Cd4ZnTe5 (R3m) was studied in GGA-PBEsol, where its elastic tensor component C13 equals 29.59 GPa, its elastic tensor component C33 equals 75.68 GPa, its elastic tensor component C44 equals 13.87 GPa, its ν_H equals 0.338, its longitudinal wave speed c_L in a polycrystal equals 3.374 km/s and its polycrystalline transverse sound velocity equals 1.668 km/s.

GaAlPSb (No. 160) was studied in GGA-PBEsol, where its elastic tensor component C13 equals 33.34 GPa, its elastic tensor component C33 equals 133.8 GPa and its elastic tensor component C44 equals 31.92 GPa.

Hf2N2S (No. 194) was studied in r²SCAN, where its elastic tensor component C13 equals 103.3 GPa, its elastic tensor component C33 equals 286.8 GPa, its elastic tensor component C44 equals 80.54 GPa, its ν_H equals 0.309, its longitudinal wave speed c_L in a polycrystal equals 5.404 km/s and its polycrystalline transverse sound velocity equals 2.841 km/s.

Al2SeS (No. 187) was studied in PBE+D4, where its elastic tensor component C13 equals 10.26 GPa, its elastic tensor component C33 equals 38.05 GPa and its elastic tensor component C44 equals 9.63 GPa.

ZnSnSSe (No. 156) was studied in DFT-LDA, where its elastic tensor component C13 equals 15.80 GPa, its elastic tensor component C33 equals 34.93 GPa, its elastic tensor component C44 equals 14.24 GPa, its ν_H equals 0.253, its longitudinal wave speed c_L in a polycrystal equals 3.468 km/s and its polycrystalline transverse sound velocity equals 1.995 km/s.

Within rVV10, ScGe2SbTe5 (No. 156) is found to have an elastic tensor component C13 of 26.91 GPa, an elastic tensor component C33 of 65.66 GPa and an elastic tensor component C44 of 25.61 GPa.

HgZnS2 (No. 156) was studied in GGA-PBE, where its elastic tensor component C13 equals 39.35 GPa, its elastic tensor component C33 equals 114.8 GPa, its elastic tensor component C44 equals 19.30 GPa, its ν_H equals 0.334, its longitudinal wave speed c_L in a polycrystal equals 3.837 km/s and its polycrystalline transverse sound velocity equals 1.918 km/s.

In8TeSSe6 (No. 160) was studied in PBE+D3(BJ), where its elastic tensor component C13 equals 12.10 GPa, its elastic tensor component C33 equals 31.93 GPa, its elastic tensor component C44 equals 10.15 GPa and its ν_H equals 0.260.

GaAl3P2Sb2 (No. 115) was studied in r2SCAN+D3(BJ), where its elastic tensor component C13 equals 54.20 GPa, its elastic tensor component C33 equals 106.6 GPa, its elastic tensor component C44 equals 50.18 GPa, its ν_H equals 0.265, its empirical Vickers hardness estimate equals 6.164 GPa and its longitudinal wave speed c_L in a polycrystal equals 5.705 km/s.

KNa2AgO2 (I4mm) was studied in r²SCAN, where its elastic tensor component C13 equals 35.67 GPa, its elastic tensor component C33 equals 69.36 GPa, its elastic tensor component C44 equals 0.84 GPa and its ν_H equals 0.413.

Within GGA-PBE, YLiOSe (No. 156) is found to have an elastic tensor component C13 of 19.45 GPa, an elastic tensor component C33 of 205.8 GPa, an elastic tensor component C44 of 7.02 GPa and a ν_H of 0.383.

Within PBE+D3(BJ), Ga3P2Sb (No. 156) (remark: doubtful) is found to have an elastic tensor component C13 of 35.77 GPa, an elastic tensor component C33 of 142.3 GPa and an elastic tensor component C44 of 35.11 GPa.

In experiments on Al (Fm-3m), the Poisson's ratio is 0.345 (isotropic), the longitudinal speed of sound is 6.32 km/s (acoustic wave velocities) and the transverse speed of sound is 3.13 km/s (polycrystal, commercial purity foil, ultrasonic velocity). Within GGA-PBEsol, hcp aluminum is found to have an elastic tensor component C13 of 55.99 GPa, an elastic tensor component C33 of 118.5 GPa, an elastic tensor component C44 of 13.39 GPa, a ν_H of 0.371, a longitudinal wave speed c_L in a polycrystal of 6.301 km/s and a polycrystalline transverse sound velocity of 2.849 km/s.

Al3PAsSb (No. 156) was studied in DFT-LDA, where its elastic tensor component C13 equals 36.01 GPa, its elastic tensor component C33 equals 142.3 GPa, its elastic tensor component C44 equals 34.83 GPa, its ν_H equals 0.260, its empirical Vickers hardness estimate equals 6.047 GPa and its longitudinal wave speed c_L in a polycrystal equals 5.822 km/s.

In experiments on MgB2 (P6/mmm), the Poisson's ratio is 0.183 (ceramic, resonant ultrasound spectroscopy). AlB2-type magnesium diboride was studied in DFT-LDA, where its elastic tensor component C13 equals 48.30 GPa, its elastic tensor component C33 equals 272.2 GPa, its elastic tensor component C44 equals 82.80 GPa, its ν_H equals 0.181, its longitudinal wave speed c_L in a polycrystal equals 11.02 km/s and its polycrystalline transverse sound velocity equals 6.880 km/s.

VNbC2 (No. 123) was studied in RPBE, where its elastic tensor component C13 equals 115.8 GPa, its elastic tensor component C33 equals 621.7 GPa, its elastic tensor component C44 equals 169.3 GPa, its ν_H equals 0.218, its longitudinal wave speed c_L in a polycrystal equals 9.058 km/s and its polycrystalline transverse sound velocity equals 5.442 km/s.

Within GGA-PBEsol, RhAl (rhodium aluminide) (No. 166) (in the CoAl lattice) is found to have an elastic tensor component C13 of 263.9 GPa, an elastic tensor component C33 of 595.6 GPa and an elastic tensor component C44 of 102.9 GPa.

Within GGA-PBE, BaAl2HfO6 (No. 123) is found to have an elastic tensor component C13 of 104.7 GPa, an elastic tensor component C33 of 317.3 GPa, an elastic tensor component C44 of 135.3 GPa, a ν_H of 0.238, a longitudinal wave speed c_L in a polycrystal of 6.883 km/s and a polycrystalline transverse sound velocity of 4.038 km/s.

GaCu2Zn (No. 123) was studied in GGA-PBE, where its elastic tensor component C13 equals 105.2 GPa, its elastic tensor component C33 equals 112.3 GPa, its elastic tensor component C44 equals 54.23 GPa, its ν_H equals 0.387, its longitudinal wave speed c_L in a polycrystal equals 4.198 km/s and its polycrystalline transverse sound velocity equals 1.804 km/s.

Within GGA-PBE, Y2ScAlN4 (No. 166) is found to have an elastic tensor component C13 of 85.41 GPa, an elastic tensor component C33 of 379.9 GPa and an elastic tensor component C44 of 108.3 GPa.

B4N3P (P-6m2) was studied in PBE+D3(BJ), where its elastic tensor component C13 equals -3.11 GPa, its elastic tensor component C33 equals 30.08 GPa and its elastic tensor component C44 equals 3.91 GPa.

Within GGA-PBEsol, InGaAlP3 (P3m1) is found to have an elastic tensor component C13 of 42.25 GPa, an elastic tensor component C33 of 156.7 GPa and an elastic tensor component C44 of 36.83 GPa.

Within DFT-LDA, Cd2BeSe3 (No. 156) is found to have an elastic tensor component C13 of 49.91 GPa, an elastic tensor component C33 of 131.2 GPa, an elastic tensor component C44 of 15.21 GPa, a ν_H of 0.369, a longitudinal wave speed c_L in a polycrystal of 3.970 km/s and a polycrystalline transverse sound velocity of 1.808 km/s.

SrAlGeH (No. 156) was studied in DFT-LDA, where its elastic tensor component C13 equals 26.21 GPa, its elastic tensor component C33 equals 63.40 GPa, its elastic tensor component C44 equals 46.42 GPa, its ν_H equals 0.188, its longitudinal wave speed c_L in a polycrystal equals 5.199 km/s and its polycrystalline transverse sound velocity equals 3.223 km/s.

PbSnCl6 (No. 146) was studied in PBE+D3, where its elastic tensor component C13 equals 7.10 GPa, its elastic tensor component C33 equals 18.39 GPa, its elastic tensor component C44 equals 6.53 GPa and its ν_H equals 0.333.

In the lab, TiSe2 (P-3m1) shows a C33 of 39 GPa (trigonal, single crystal, inelastic neutron scattering) and a C44 of 14.3 GPa (trigonal, single crystal, inelastic neutron scattering). 1T-TiSe2 (P-3m1) was studied in PBE+D3(BJ), where its elastic tensor component C13 equals 18.30 GPa, its elastic tensor component C33 equals 60.99 GPa and its elastic tensor component C44 equals 22.47 GPa.

Within GGA-PBEsol, RhCd2 (No. 123) is found to have an elastic tensor component C13 of 81.61 GPa, an elastic tensor component C33 of 182.1 GPa, an elastic tensor component C44 of 61.25 GPa, a ν_H of 0.306, a longitudinal wave speed c_L in a polycrystal of 4.317 km/s and a polycrystalline transverse sound velocity of 2.283 km/s.

CsCr2P2 (No. 139) was studied in GGA-PBEsol, where its elastic tensor component C13 equals 24.57 GPa, its elastic tensor component C33 equals 55.72 GPa, its elastic tensor component C44 equals 19.75 GPa, its largest on-site spin moment equals 1.904 μB, its ν_H equals 0.241 and its longitudinal wave speed c_L in a polycrystal equals 4.061 km/s.

ZnGeN2 (zinc germanium nitride) (No. 166) was studied in PBE+D3, where its elastic tensor component C13 equals 80.72 GPa, its elastic tensor component C33 equals 394.6 GPa, its elastic tensor component C44 equals 45.70 GPa, its ν_H equals 0.299, its longitudinal wave speed c_L in a polycrystal equals 6.713 km/s and its polycrystalline transverse sound velocity equals 3.596 km/s.

BeZn2SSe2 (No. 156) was studied in GGA-PBEsol, where its elastic tensor component C13 equals 43.03 GPa, its elastic tensor component C33 equals 147.5 GPa, its elastic tensor component C44 equals 30.55 GPa, its ν_H equals 0.298, its longitudinal wave speed c_L in a polycrystal equals 5.012 km/s and its polycrystalline transverse sound velocity equals 2.689 km/s.

ZnSnGe2O4 (No. 107) was studied in DFT-LDA, where its elastic tensor component C13 equals 34.25 GPa, its elastic tensor component C33 equals 104.7 GPa, its elastic tensor component C44 equals 31.95 GPa and its ν_H equals 0.335.

Within DFT-LDA, InAlP2 (No. 156) is found to have an elastic tensor component C13 of 41.74 GPa, an elastic tensor component C33 of 162.0 GPa, an elastic tensor component C44 of 31.96 GPa, a ν_H of 0.286, an empirical Vickers hardness estimate of 5.942 GPa and a longitudinal wave speed c_L in a polycrystal of 5.888 km/s.